At the HSE06@PBE level, CdZn5S3Se3 (space group Cm) shows a calculated smallest direct gap of 2.508 eV. At the DFT (PBEsol) level, trigonal Cd3HgTe6Zn2 (space group P3m1) (under 3 GPa) shows a calculated smallest direct gap of 0.362 eV. According to HSE06@PBE, monoclinic O2Zr (space group P2_1/c) (-2.25% isotropic strain within the (010) plane) has a calculated smallest direct gap of 6.000 eV. In experiments on unstrained O2Zr (monoclinic, P21/c), the smallest direct gap is 5.3 eV (electron energy loss spectroscopy). At the GW (G₀W₀@PBE) level, tetragonal perovskite BaO3Ti (fixed PbTiO3 cell) shows a calculated smallest direct gap of 4.092 eV. Measurements on unstrained BaO3Ti (P4mm) find a smallest direct gap of 3.05 eV (298 K, optical absorption). At the r²SCAN+rVV10 level, orthorhombic Br2CdGeO2 (space group Pmm2) (remark: doubtful: the gap is so narrow that the bands may be crossed or inverted) shows a calculated smallest direct gap of 0.334 eV. According to DFT (PBE), YGaSc2Al2N6 (space group C2) has a calculated smallest direct gap of 1.820 eV. According to DFT (PBE), SrAl2ZrO6 (space group P4/mmm) has a calculated smallest direct gap of 2.354 eV. At the r²SCANh+D4 level, tetragonal Ag2AlGaS4 (space group I-4) (+0.8% isotropic strain within the (001) plane) shows a calculated smallest direct gap of 2.645 eV. According to DFT-LDA, monoclinic Br4CuSb (space group P2/m) (under 1 GPa) has a calculated smallest direct gap of 0.879 eV. According to DFT (PBE), CsPbBr2I (space group Pmmm) (on the lattice of CsPbCl2I) has a calculated smallest direct gap of 2.658 eV. At the HSE06@PBE level, tetragonal AlGa2Sb3 (space group I-4m2) shows a calculated smallest direct gap of 1.021 eV. At the GW (G₀W₀@PBE) level, trigonal Mo2SSe2Te (space group P3m1) (-2.25% [0001] uniaxial strain, lateral dimensions fixed) shows a calculated smallest direct gap of 1.180 eV. According to GW (G₀W₀@PBE), orthorhombic ordered Zr0.25Ti0.75O2 (space group Cmmm) has a calculated smallest direct gap of 3.583 eV. At the PBE+D3 level, hexagonal TeZn (space group P6_222) shows a calculated smallest direct gap of 0.431 eV. When TeZn (cubic, F-43m) is measured, the band gap is 2.26 eV (300 K). According to HSEsol, tetragonal O6Pb2TiZr (space group P4mm) (-3.6% isotropic strain within the (110) plane) has a calculated smallest direct gap of 3.655 eV. At the PBE0 level, trigonal In5N6Sc (space group P31m) (fixed In5AlN6 cell) shows a calculated smallest direct gap of 2.521 eV.